At the mBJ level, cubic Sr2NiWO6 (Fm-3m) (remark: doubtful) shows a hole mass (harmonic mean over directions) of 0.729 m_e.

At the AM05 level, Ca3PCl3 perovskite shows a volume of 25.7 Å³ per atom. When Ca3PCl3 (Pm-3m) is measured, the volume is 26.22 Å³/atom (diffraction).